Compound & Symmetry & Case & experiment & Theory & Remark & Result \\
\hline
Nb5Au & #10 & - & - & vdW-DF2 & - & calculated bandgap 0.00 eV \\
Mg2GeO4 & Fd-3m & - & volume = 10.01 Å³/atom (diffraction) & vdW-DF-C09 & - & V/N 10.3 Å³/atom \\
BaO4 & #15 & (100) surface plane, 4.9-Å-thick slab & - & PBEsol & - & specific surface energy 0.31 J/m² \\
Mg5Y3 & #65 & neutral Mg vacancy (site 1 of 3), Y-rich limit, 32-atom supercell & - & PBEsol & - & ΔEf 1.33 eV \\
PtPd2Ag6 & #12 & - & - & vdW-DF3-opt2 & doubtful: it includes the strain energy of another functional's geometry & formation energy from the elements -0.03 eV per atom \\
In3GaP2As2 & #115 & substitutional Pb impurity at the In site (site 3 of 3), 1/12 substitution & - & HSE06 & doubtful & total magnetic moment per cell 0.000 μB; maximum local spin moment 0.000 μB \\
CdHg2S3 & #36 & - & - & r2SCAN & - & electron effective mass 0.05 m_0 \\
MgCd4SeTe4 & #8 & (010) surface plane, 6.8-Å-thick slab & - & r2SCAN & - & specific surface energy 0.32 J/m² \\
Ba3ZrCr2O9 & #164 & neutral Ba vacancy (site 1 of 2), 30 atoms per supercell & - & PBEsol & - & density of electronic states g(E) within roughly 0.4 eV on either side of the Fermi level 0.380 states/eV per atom; electron spin polarization in an energy window around EF 85.29 %; total magnetic moment per cell 6 μB; maximum local spin moment 1.377 μB \\
LaIBr & #11 & - & - & LDA & - & density of electronic states g(E) within roughly 0.4 eV on either side of the Fermi level 0.718 states/eV per atom \\
Sr3CaAu2P2 & #8 & - & - & PBEsol & doubtful: it relaxed to a cell whose proportions differ from the given one's by over 8% & bulk modulus B 35 GPa \\
Mg5In & Amm2 & (100) surface, 4.8 Å film & - & HSE03 & - & calculated bandgap 0.00 eV \\
SrCa2LaRu & #123 & neutral La vacancy, pure-element reservoirs, 30-atom supercell & - & r²SCAN+SOC & doubtful: it includes the strain energy of another functional's geometry & ΔEf 2.31 eV \\
Mg2Sc3Pd4 & #164 & - & - & rev-vdW-DF2 & doubtful: it includes the strain energy of another functional's geometry & formation energy from the elements -0.72 eV per atom \\
Ce2TeSeCl2 & #99 & - & - & PBEsol & - & calculated bandgap 0.00 eV \\
Sr2Rh4InAs3 & P-4m2 & neutral Rh vacancy (site 1 of 3), 30-atom cell & - & r²SCAN+D3(BJ) & - & density of electronic states g(E) within roughly 0.4 eV on either side of the Fermi level 0.521 states/eV per atom \\
TiNbPdZn & #99 & - & - & MVS & - & density of electronic states g(E) within roughly 0.2 eV on either side of the Fermi level 0.783 states/eV per atom; ⟨vF⟩ 2.605 10⁵ m/s \\
Rb2PdCl4F2 & #12 & - & - & PBEsol & - & calculated max. energy gap near EF 1.298 eV; calculated energy gap between occupied and unoccupied states 1.298 eV \\
MgZn3In4As4Se4 & R3m & - & - & HSE06 & - & formation energy from the elements -0.64 eV per atom \\
Co3Ni & #59 & (100) surface plane, 6.0-Å-thick slab & - & HSE06 & - & calculated bandgap 0.00 eV \\
SrAuZn3 & I4mm & neutral B interstitial, 25-atom cell, from the pure elements & - & PBEsol & - & ΔEf 1.63 eV \\
Ni6AgS8 & #148 & neutral interstitial S, pure-element reservoirs, 30-atom supercell & - & HSE06 & doubtful: it includes the strain energy of another functional's geometry & ΔEf 1.64 eV \\
ScAlAs2S8 & P-4 & - & - & r2SCAN & doubtful & hole conductivity effective mass (directional harmonic mean) 2.275 m_0 \\
Ti6Ga2C & #225 & substitutional Al impurity at the Ga site, 1/8 substitution & - & optPBE-vdW & - & density of electronic states g(E) within roughly 0.4 eV on either side of the Fermi level 1.083 states/eV per atom; total magnetic moment per cell 7.794 μB; maximum local spin moment 0.232 μB \\
NbW6Mo5 & #71 & (001) surface plane, 20.1-Å-thick slab & - & LDA & - & vacuum work function 4.60 eV \\
K3F2Br & Immm & (010) surface, 13.1 Å film & - & HSE12 & - & VBM depth below vacuum 6.05 eV \\
Au2GaSn2 & Cmc21 & - & - & vdW-DF-cx & doubtful: it includes the strain energy of another functional's geometry & formation energy from the elements -0.03 eV per atom \\
stannite copper cadmium germanium selenide & - & - & - & vdW-DF2 & - & calculated energy gap between occupied and unoccupied states 0.000 eV \\
Ga2TaSbO8 & Cmmm & neutral Ga vacancy, 24-atom cell & - & RS-DDH & doubtful & calculated max. energy gap near EF 2.416 eV \\
zirconium titanate (ZrTiO4) & #4 & (001) surface plane, 10.2-Å-thick slab & - & PBEsol & - & specific surface energy 2.52 J/m² \\
TiMo2Ge6 & #21 & substitutional As impurity at the Ge site (next to 5 Ge, 2 Mo and 3 Ti), 1/24 substitution & - & r2SCAN & - & substitutional energy 0.17 eV \\
AgAl5 & #164 & - & - & r²SCAN+rVV10 & - & density of electronic states g(E) within roughly 0.4 eV on either side of the Fermi level 0.361 states/eV per atom \\